## Ba2Si [Fm-3m], (111) facet, 13.9 Å thick layer
HSE06 hybrid DFT results
calculated VBM–CBM gap: 0.54 eV

## trirutile CoTa2O6
HSE06 hybrid DFT results
calculated VBM–CBM gap: 3.83 eV
experiment: band gap = 3.22 eV (trirutile, powder, UV-Vis diffuse reflectance)

## ordered Sr0.5Ba0.5H2 [P4/mmm], (101) facet, 3.5 Å thick layer
HSEsol results
calculated VBM–CBM gap: 3.39 eV

## ordered GaP0.4As0.6 [R3m], (11-20) facet, 8.0 Å thick layer
DFT (PBE) results
calculated VBM–CBM gap: 1.15 eV
experiment: bulk GaP0.4As0.6 (alloy, F-43m): band gap = 1.91 eV (300 K)

## rock-salt LuSe, (110) facet, 7.8 Å thick layer
DFT (PBEsol) results
calculated VBM–CBM gap: 0.00 eV

## InAlO3 [Cc], (010) facet, 9.2 Å thick layer
DFT (PBE) results
calculated VBM–CBM gap: 2.04 eV

## CoPtNi [I4mm], (110) surface, 3.7 Å film
DFT (PBEsol) results
calculated VBM–CBM gap: 0.00 eV

## MgZnO2 [P4/mmm]
GW (G₀W₀@PBE) results
calculated VBM–CBM gap: 3.48 eV
experiment: Mg0.5Zn0.5O (alloy): band gap = 4.5 eV (film, metastable solid solution)

## SrCaNbTiO6 [Pmmm]
r2SCAN+rVV10 results
calculated VBM–CBM gap: 0.00 eV

## Cd2HfSnO6 [Cm]
PW91 results
calculated VBM–CBM gap: 1.59 eV

## CrSiTe3 [R-3], sheet, 1 layer
r2SCAN meta-GGA results
calculated VBM–CBM gap: 0.84 eV
experiment: bulk CrSiTe3 (layered rhombohedral R-3): band gap = 0.4 eV (single crystal, 300 K, UV-visible absorption)

## BaZnO2 [P3121]
vdW-DF-C09 results
calculated VBM–CBM gap: 2.46 eV

## ordered Hf0.5Zr0.5N [P-6m2], (11-20) facet, 6.3 Å thick layer
optB88-vdW results
calculated VBM–CBM gap: 0.00 eV

## Cd2ZnHgTe4 [Cm]
DFT (PBEsol) results
calculated VBM–CBM gap: 0.30 eV

## In2SeS [P3m1]
PBE+D3(BJ) results
calculated VBM–CBM gap: 0.53 eV

## ordered Hf0.5Zr0.5O2 [P2_1], (001) facet, 10.4 Å thick layer
PBE0@PBE results
calculated VBM–CBM gap: 5.21 eV

## α-GaN, (10-10) facet, 11.0 Å thick layer
PBEsol+D3(BJ) results
calculated VBM–CBM gap: 1.71 eV
experiment: bulk GaN (2H, P63mc): band gap = 3.39 eV (300 K)

## Na2SbNbO6 [R-3]
DFT (PBE) results
calculated VBM–CBM gap: 2.48 eV

## ordered Na0.5Li0.5Cl [P4/mmm]
r2SCANh results
calculated VBM–CBM gap: 6.91 eV

## tetragonal NaBH4 [P4_2/nmc], (001) facet, 8.7 Å thick layer
HSE06 hybrid DFT results
calculated VBM–CBM gap: 6.91 eV

## VWSi4 [C2/m], (100) surface, 11.8 Å film
DFT (PBE) results
calculated VBM–CBM gap: 0.00 eV

## BaMgGe [P4/nmm], (100) surface, 4.6 Å film
DFT (PBE) results
calculated VBM–CBM gap: 0.27 eV

## CuPt-ordered GaP0.5As0.5, (11-20) facet, 3.9 Å thick layer
PBE0@PBE results
calculated VBM–CBM gap: 3.10 eV
experiment: bulk GaP0.5As0.5 (alloy, F-43m): band gap = 2.0 eV (300 K)

## ordered Sn0.5Si0.5O2 [P-42_1m], (100) facet, 9.1 Å thick layer
HSE06@PBE results
calculated VBM–CBM gap: 3.59 eV